Simulation summary

| compound | space group | system | method | remark | result | experimental value |
|---|---|---|---|---|---|---|
| V$_3$S$_2$ | I4/mmm | - | rev-vdW-DF2 | doubtful: it includes the strain energy of another functional's geometry | E$_f$ -0.83 eV/atom | - |
| KZnAs | P-6m2 | P substituting for As, 1 in 12 | HSE06 | - | theoretical largest gap near E$_F$ 1.112 eV; theoretical occupied-unoccupied gap 1.112 eV | - |
| Mg$_2$InBi | Pmmn | mercury at the indium position, 1 in every 8 substituted | r2SCAN+SOC | - | DOS within ~0.4 eV of E$_F$ 0.430 states/eV per atom | - |
| (110) ScCuSnS$_3$ surface | Cmc2$_1$ | 7.2 Å slab | HSE06 | - | surface energy 0.37 J/m^2 | - |
| Hf3N | R-3c | - | PBEsol | - | E$_f$ -1.01 eV/atom | - |
| (001) MnPt$_3$Cu surface | Cmcm | 5.8 Å slab | HSE06 | not the ground state | net magnetic moment μ 1.07 μ_B/atom | - |
| KCuTe | - | (11-20) film, about 11 Å thick (on the ordered crystal's own axes), with Cs for the outermost K | PBEsol | - | electron affinity 2.09 eV | - |
| (010) AgAuCuSn surface | P2$_1$/m | 9.0 Å slab | HSE06 | - | vacuum work function 4.49 eV | - |
| (100) CaCu$_2$GeSe$_4$ surface | I$\bar{4}$2m | 9.1 Å slab | HSE12s | - | electron affinity 3.76 eV | - |
| LuVO4 | C2/c | - | r2SCANh | - | theoretical largest gap near E$_F$ 3.991 eV; theoretical occupied-unoccupied gap 3.991 eV | LuVO4 (I41/amd): band gap 3.87 eV (luminescence excitation spectra) |
| NaLiZnSe2 | C2/m | (010) surface, 6.1 Å film | r²SCAN | - | theoretical bandgap energy 1.62 eV | - |
| (010) Hg$_3$S$_2$Se surface | Cc | 12.7 Å slab | PBEsol | - | theoretical bandgap energy 0.34 eV | - |
| Sr$_4$ZnIn$_3$ | P4/mmm | - | SOGGA | - | DOS within ~0.2 eV of E$_F$ 0.675 states/eV per atom | - |
| MgY$_2$CrB | P4/mmm | - | r²SCAN | - | v$_t$ (polycrystal) 3.156 km/s; Debye temperature Θ$_D$ from the average sound velocity 370.2 K | - |
| A15 V$_3$Ge | - | lithium at the germanium position, 1 in every 8 substituted | MACE-MPA-0 (machine-learned potential) | - | substitutional energy 2.72 eV | - |
| Nb$_6$Mo$_5$Mn | Immm | neutral molybdenum monovacancy (site 3 of 3), 24-atom supercell, elemental reference states | SevenNet-l3i5 (machine-learned potential) | - | formation energy E$_f$ 2.50 eV | - |
| Sr$_{14}$CaMg | P4/mmm | neutral strontium monovacancy (site 2 of 5), 32 atoms per supercell | PBEsol | - | DOS within ~0.4 eV of E$_F$ 1.313 states/eV per atom | - |
| (110) Heusler ScPd$_2$In surface | Fm$\bar{3}$m | 6.9 Å slab | r²SCAN | - | vacuum work function 4.16 eV | - |
| NiAs-type TiSe | P63/mmc | (11-20) surface, 5.0 Å film | PBEsol | - | vacuum work function 3.87 eV | - |
| CaMgY$_2$ | P4/mmm | - | MACE-MPA-0 (machine-learned potential) | - | bulk modulus B 34 GPa | - |
| Zr$_4$TiCrN$_6$ | P3m1 | boron at the nitrogen position (site 3 of 6), 1 in every 24 substituted | r²SCAN | - | DOS within ~0.4 eV of E$_F$ 0.298 states/eV per atom; near-E$_F$ spin polarization -11.07 %; cell spin magnetic moment 8.614 Bohr magnetons; largest atomic spin magnetic moment 2.358 Bohr magnetons | - |
| Nb$_2$VS$_6$ | Cm | - | r2SCAN+D3(BJ) | - | net magnetic moment μ 0.32 μ_B/atom | - |
| (10$\bar{1}$0) MgVN$_2$ surface | R$\bar{3}$m | 5.8 Å slab | HSE06 | - | vacuum work function 4.02 eV | - |
| Sr5S4Se | C2/m | - | PBEsol | - | hole effective mass m$_h$* harmonically averaged over directions 0.488 m0; isotropic shear modulus μ (Hill approximation) 33.37 GPa; Hill Young's modulus E$_H$ 82.32 GPa; ν (Hill average) 0.233; polycrystalline longitudinal sound velocity 4.935 km/s | - |
| MgRhCuSn | F-43m | - | vdW-DF-cx | - | theoretical bandgap energy 0.00 eV | - |
| BiRhBr6 | C2 | - | LDA | without LO-TO splitting | highest optical phonon frequency at Γ 259 cm^-1 | - |
| CsCl-type CoSi | Pm-3m | Mn substituting for Co, 1 in 16 | r2SCAN+rVV10 | - | DOS within ~0.4 eV of E$_F$ 0.248 states/eV per atom; near-E$_F$ spin polarization 1.86 %; cell spin magnetic moment 13.75 Bohr magnetons; largest atomic spin magnetic moment 1.016 Bohr magnetons | - |
| (001) TlHgCl$_3$ surface | Pnma | 13.9 Å slab | PBEsol | - | surface energy 0.07 J/m^2 | - |
| Pt$_7$Ag$_5$ | Pmm2 | neutral platinum monovacancy (site 2 of 5), platinum-rich, 36 atoms/cell | r2SCAN+SOC | doubtful: it includes the strain energy of another functional's geometry | formation energy E$_f$ 0.86 eV | - |
| VPt$_3$S$_4$Se$_4$ | - | indium at the platinum position (next to 3 S and 3 Se) in a sheet, 1 in every 9 substituted | PET-OMat-S (machine-learned potential) | - | substitutional energy 0.12 eV | - |
| (110) ordered HgS$_{0.5}$Te$_{0.5}$ surface | I$\bar{4}$2d | 6.6 Å slab | PBEsol+D3(BJ) | - | E$_{vac}$ − E$_{VBM}$ 5.19 eV | - |
| Rh$_4$Co$_5$ | I4/mmm | - | r²SCAN | - | DOS within ~0.4 eV of E$_F$ 0.906 states/eV per atom; near-E$_F$ spin polarization -46.28 %; largest atomic spin magnetic moment 2.150 Bohr magnetons | - |